Computed values

Crystal & Symmetry & experimental value & Theory & Calculated electronic band gap [eV] \\
\hline
Hg$_{4}$O$_{2}$BrF & P-1 & - & HSE06 & 2.34 \\
Cu$_{2}$Se & Cmcm & Cu2Se (cubic, Fm-3m): band gap 1.4 eV (indirect) & r²SCAN & 0.00 \\
CsHBrCl & Ima2 & - & HSE06 & 5.86 \\
KNa$_{2}$Bi & Fm-3m & - & HSEsol & 0.51 \\
RbMgH$_{3}$ & P6$_{3}$/mmc & - & HSE06 & 3.95 \\
Hf2Se3S3 & Pm & - & HSE06 & 1.12 \\
Lu$_{2}$O$_{2}$S & P-3m1 & band gap 4.48 eV (powder, diffuse reflectance) & DD-RSH-CAM with spin-orbit coupling & 4.74 \\
Cd$_{3}$Zn & R-3m & - & r²SCAN & 0.00 \\